- Ga3NAs2 (space group No. 119): GGA-PBEsol compression modulus 90 GPa
- calcium subnitride (Ca2N) (space group No. 166): GGA-PBEsol electronic density of states near the Fermi level (within about 0.2 eV) 0.296 states/eV per atom, average electron speed at the Fermi level 4.635 10⁵ m/s, Drude plasma energy ħω_p averaged over directions 2.682 eV, free-carrier plasma energy in the ab plane 3.215 eV, bare c-axis plasma frequency ωp,c 0.954 eV, orientation-averaged ρλ product 31.65 10⁻¹⁶ Ω m² [measured: plasma energy = 2.78 eV (Drude-Lorentz fit to reflectivity)]
- Sr2BiTaO6 (space group No. 25): rev-vdW-DF2 (remark: doubtful) conduction-band effective mass 2.93 m₀
- TaNb2N3 (space group Amm2), -2% uniaxial strain along [100]: GGA-PBEsol calculated electronic band gap 0.0 eV
- ScSi2NbO8 (space group I-4m2): GGA-PBEsol (remark: doubtful: it includes the strain energy of another functional's geometry) formation energy per atom -3.0 eV per atom
- Heusler Co2MnGa (space group No. 225), under 12 GPa: TPSS electronic density of states near the Fermi level (within about 0.2 eV) 0.481 states/eV per atom, average electron speed at the Fermi level 2.195 10⁵ m/s, spin polarization near EF 79.39 %, maximum local spin moment 2.568 μB [measured: Co2MnGa (L21, Fm-3m) at ambient pressure: ordered moment = 3 μB (for Mn)]
- Al2PAs (space group No. 8): r²SCAN calculated electronic band gap 1.8 eV
- HfMnGe (space group No. 189): GGA-PBEsol volume 15 Å³ per atom
- zinc telluride (ZnTe), +2% equibiaxial strain in (001): MACE-MPA-0 (machine-learned potential) volume 30 Å³ per atom [measured: unstrained ZnTe (F-43m): volume = 28.22 Å³/atom (diffraction)]
- LiIn3 (space group No. 221): r²SCAN volumetric mass density 6.375 g/cc, mean distance to the closest neighbouring atom 3.187 Å, lattice parameter a 4.507 Å, ⟨dNN⟩ (In site, 12-fold coordination) 3.187 Å
- cubic BaMoO3, +1% equibiaxial strain in (110): r²SCAN calculated electronic band gap 0.0 eV
- CdZnTe2 (space group No. 160), under biaxial strain of +2% in the (0001) plane, other dimensions fixed: DFT-LDA (remark: without LO-TO splitting) highest optical phonon frequency at Γ 176 cm^-1
- Cd2SeTe (space group No. 166), shear strain of +3% between the [1-100] and [0001] directions: GGA-PBEsol electronic density of states near the Fermi level (within about 0.2 eV) 0.324 states/eV per atom, average electron speed at the Fermi level 4.670 10⁵ m/s, E(ε) − E(0) 2.359 meV atom⁻¹, tangential stress 1.011 GPa
- InGaS2 (space group P63mc): PBE+D3(BJ) (remark: without LO-TO splitting) highest optical phonon frequency at Γ 323 cm^-1
- InNaO (space group No. 123): GGA-PBE volume 18 Å³ per atom
- NbMo3C2N2 (space group No. 25): r²SCAN electronic density of states near the Fermi level (within about 0.2 eV) 0.199 states/eV per atom
- CoNi4Si10 (space group No. 139), +2% equibiaxial strain in (001): r²SCAN electronic density of states near the Fermi level (within about 0.4 eV) 0.197 states/eV per atom, E(ε) − E(0) 6.498 meV atom⁻¹, avg. in-plane stress (+ = tension) 4.126 GPa
- L12 PdFe3 (space group No. 221): MACE-MPA-0 (machine-learned potential) GH 39.59 GPa, Young's modulus (Voigt–Reuss–Hill average) 108.5 GPa, elastic tensor component C11 156.9 GPa, elastic tensor component C12 130.2 GPa, elastic tensor component C44 78.61 GPa, Poisson's ratio (Voigt–Reuss–Hill average) 0.370
- palladium (Pd): r²SCAN electronic density of states near the Fermi level (within about 0.2 eV) 2.079 states/eV per atom, average electron speed at the Fermi level 2.860 10⁵ m/s
- GeGaSbTe4, 2D slab: GGA-PBE mean distance to the closest neighbouring atom 2.913 Å, vertical distance between the top and bottom atoms 10.48 Å, lattice parameter a 4.196 Å, ⟨dNN⟩ (Ga site, 6-fold coordination) 2.930 Å
- orthorhombic PtSi (space group Pnma), at 6 GPa: PET-MAD-S 1.6 (machine-learned potential) volume 15 Å³ per atom [measured: PtSi (Pnma) at ambient pressure: volume = 14.79 Å³/atom (diffraction)]
- AlAg (space group No. 12), under biaxial strain of +1% in the (100) plane, other dimensions fixed: PET-MAD-S 1.6 (machine-learned potential) E(ε) − E(0) 2.028 meV atom⁻¹, avg. in-plane stress (+ = tension) 1.934 GPa
- cubic lead zirconium oxide: SCAN volume 14 Å³ per atom [measured: PbZrO3 (Pbam): volume = 14.25 Å³/atom (300 K, diffraction)]
- Ti2SiGe (space group No. 47), under biaxial strain of +1.5% in the (001) plane, other dimensions fixed: GGA-PBEsol electronic density of states near the Fermi level (within about 0.2 eV) 0.587 states/eV per atom, avg. in-plane stress (+ = tension) 5.032 GPa
- KFe2BiAs (space group No. 107), +2.25% equibiaxial strain in (100): GGA-PBEsol net magnetization 0.7 Bohr magnetons per atom
- Bi2ScSbSe2Te4, 2D slab: GLLB-SC (remark: doubtful) conduction-band effective mass 0.31 m₀
- SbMnO3 (space group No. 107): GGA-PBE (remark: doubtful: it includes the strain energy of another functional's geometry) formation energy per atom -1.2 eV per atom
- EuAg3 (space group No. 225): PET-OMat-S (machine-learned potential) softest optical mode frequency at q = 0 (negative if unstable) 65.91 cm^-1
- AlGaNP (space group No. 6): GGA-PBE min. Ga–1NN distance 1.991 Å, maximum distance from Ga to its first-shell neighbors 2.366 Å
- GaAl2N3 (space group No. 71): GGA-PBE volume 9 Å³ per atom
- WMoO4 (space group P21/c): HSEsol calculated electronic band gap 0.0 eV
- VCr (space group No. 221): GGA-PBE electronic density of states near the Fermi level (within about 0.2 eV) 0.925 states/eV per atom, average electron speed at the Fermi level 4.596 10⁵ m/s